First-principles data

| Crystal | Space group | System | Theory | Remark | Result | expt. |
|---|---|---|---|---|---|---|
| GaZn<sub>2</sub>Y<sub>3</sub> | P4/mmm, no. 123 | - | DFT-HSE06 | - | density of states within about 0.2 eV of the Fermi level 0.576 states/eV per atom | - |
| GaAl3As4 | P3m1 | - | DFT-r2SCAN | - | static dielectric constant 11 | - |
| Zn6MgS6Se | R3m | - | DFT-HSE06 | - | formation energy -1.0 eV/atom | - |
| SbSeCl | C2/m | +3% biaxial strain in the (100) plane | rVV10 | without LO-TO splitting | highest zone-center phonon 206 cm-1 | - |
| PbCa<sub>4</sub>Te<sub>5</sub> | I4/mmm, no. 139 | shear strain of +5.4% between the [100] and [001] directions | DFT-PBEsol | - | energy relative to the unstrained cell 4.669 meV/atom; shear stress 0.874 GPa | - |
| SnHf<sub>3</sub>O<sub>8</sub> | I-42m, no. 121 | (001) biaxial strain, ε<sub>∥</sub> = +3.6%, ε<sub>⊥</sub> = 0 | PET-OMat-S (machine-learned potential) | - | energy relative to the unstrained cell 46.68 meV/atom; mean in-plane stress, positive in tension 16.87 GPa | - |
| CoRuVSi<sub>3</sub> | R3m, no. 160 | -2% (0001) biaxial strain | r²SCAN+rVV10 | - | computed band gap 0.0 eV | - |
| TlLi<sub>3</sub> | Fm-3m, no. 225 | P = 3 GPa | PET-OMAD-S (machine-learned potential) | without LO-TO splitting | highest zone-center phonon 383 cm-1 | - |
| ZnMg<sub>3</sub>O<sub>2</sub>S<sub>2</sub> | C2, no. 5 | - | DFT-PBEsol | - | lowest optical phonon at the zone centre (negative if imaginary) 119.0 cm⁻¹; mean electronic relative permittivity 4.431; long-wavelength refractive index (mean over directions) 2.105 | - |
| HfSiO4 | I41/amd | - | r²SCAN+D3(BJ) | - | volume 11 Å³/atom | volume = 10.73 Å³/atom (diffraction) |
| AuV<sub>4</sub>SiC<sub>2</sub> | P-6m2, no. 187 | - | DFT (LDA) | - | density of states within about 0.2 eV of the Fermi level 0.635 states/eV per atom | - |
| GaZnMg | P6<sub>3</sub>/mmc, no. 194 | - | HSEsol | - | computed band gap 0.0 eV | - |
| Ga<sub>4</sub>P<sub>3</sub>Sb | Amm2, no. 38 | - | GFN1-xTB (tight binding) | - | lowest optical phonon at the zone centre (negative if imaginary) 35.78 cm⁻¹ | - |
| Al<sub>2</sub>GaN<sub>3</sub> | Imm2, no. 44 | uniaxial strain ∥ [001]: +0.75% | DFT-PBEsol | - | lowest optical phonon at the zone centre (negative if imaginary) 209.3 cm⁻¹; mean electronic relative permittivity 4.992; long-wavelength refractive index (mean over directions) 2.234 | Al2GaN3 (alloy, P63mc): refractive index = 2.174 (film, in the basal plane, prism coupling at 632.8 nm) |
| Cu<sub>2</sub>SbPS<sub>8</sub> | C2, no. 5 | - | rVV10 | - | formation energy -0.1 eV/atom | - |
| Sn<sub>5</sub>Ni<sub>4</sub>Ge<sub>3</sub> | P-43m, no. 215 | - | DFT-PBEsol | - | formation energy -0.2 eV/atom | - |
| HfS2 | R-3m | - | rVV10 | - | lattice constant a 3.671 Å; lattice constant c 17.91 Å; density 5.781 g/cm³; mean distance to the nearest neighbour 2.569 Å | HfS2 (hexagonal, P-3m1): density = 6.03 g/cm³ (theoretical density) |
| Zn<sub>3</sub>CdSe<sub>2</sub>Te<sub>2</sub> | Pm, no. 6 | - | SOGGA | - | electron effective mass 0.08 m_e | - |
| AlGa<sub>2</sub>Tl<sub>2</sub>N<sub>5</sub> | R3m, no. 160 | - | PET-OMAD-S (machine-learned potential) | - | bulk modulus 144 GPa | - |
| LiAu<sub>3</sub> | Fmmm, no. 69 | - | PET-OMat-S (machine-learned potential) | - | highest zone-centre vibration of the computed cell 278.6 cm⁻¹ | - |
| Al<sub>2</sub>Li<sub>2</sub>SeTe<sub>3</sub> | P3m1, no. 156 | - | r²SCAN+rVV10 | - | volume 28 Å³/atom | - |
| RhRbTe<sub>2</sub> | R3m, no. 160 | - | DFT-r2SCAN | - | volume 30 Å³/atom | - |
| KCl<sub>2</sub>F | P4/mmm, no. 123 | - | DFT-PBEsol | without LO-TO splitting | highest zone-center phonon 450 cm-1 | - |
| Zn<sub>2</sub>Si<sub>2</sub>PAs<sub>3</sub> | C2, no. 5 | - | DD-RSH-CAM | - | computed smallest direct gap 1.815 eV | - |
| Cd<sub>3</sub>MgO<sub>4</sub> | P-43m, no. 215 | uniaxial strain ∥ [110]: -1.5% | HSE12 | - | computed smallest direct gap 2.247 eV; energy relative to the unstrained cell 0.839 meV/atom; uniaxial stress, positive in tension -1.205 GPa | - |
| BiMgSbF<sub>12</sub> | P1, no. 1 | - | r²SCAN+D3(BJ) | - | formation energy -2.6 eV/atom | - |
| Pt<sub>3</sub>Mo<sub>2</sub>Mg | P4/mmm, no. 123 | - | DFT-PBEsol | - | computed band gap 0.0 eV | - |
| SnZn4Se5 | Imm2 | +1% biaxial strain in the (001) plane | DFT-PBEsol | - | volume 25 Å³/atom | - |
| MgTe (magnesium telluride) | P4<sub>2</sub>/mnm, no. 136 | P = 1 GPa | DFT-r2SCAN | - | volume 34 Å³/atom | MgTe (P63mc) at ambient pressure: volume = 33.00 Å³/atom (diffraction) |
| Al<sub>2</sub>In<sub>2</sub>NAs<sub>3</sub> | P3m1, no. 156 | - | Hartree-Fock | - | volume 23 Å³/atom | - |
| AlZn<sub>2</sub>BaGe | Imm2, no. 44 | - | DFT-r2SCAN | - | lattice constant a 4.331 Å; lattice constant b 4.459 Å; lattice constant c 11.29 Å; density 5.598 g/cm³; mean distance to the nearest neighbour 2.766 Å | - |
| Sc2N | I41/amd | - | DFT-PBEsol | - | lowest optical phonon at the zone centre (negative if imaginary) 202.4 cm⁻¹; resistivity from phonons at 300 K (in the basal plane) 87.61 μΩ cm; resistivity from phonons at 300 K (along c) 58.35 μΩ cm; electron-phonon coupling constant λ 0.606; electrons' mean free path at 300 K 2.581 nm | - |